Computed values

## C3H6Cl4CuN2O (P21/c)
r2SCAN+rVV10 results
volume: 13 Å³ per atom
experiment: volume 13.40 Å³/atom (diffraction)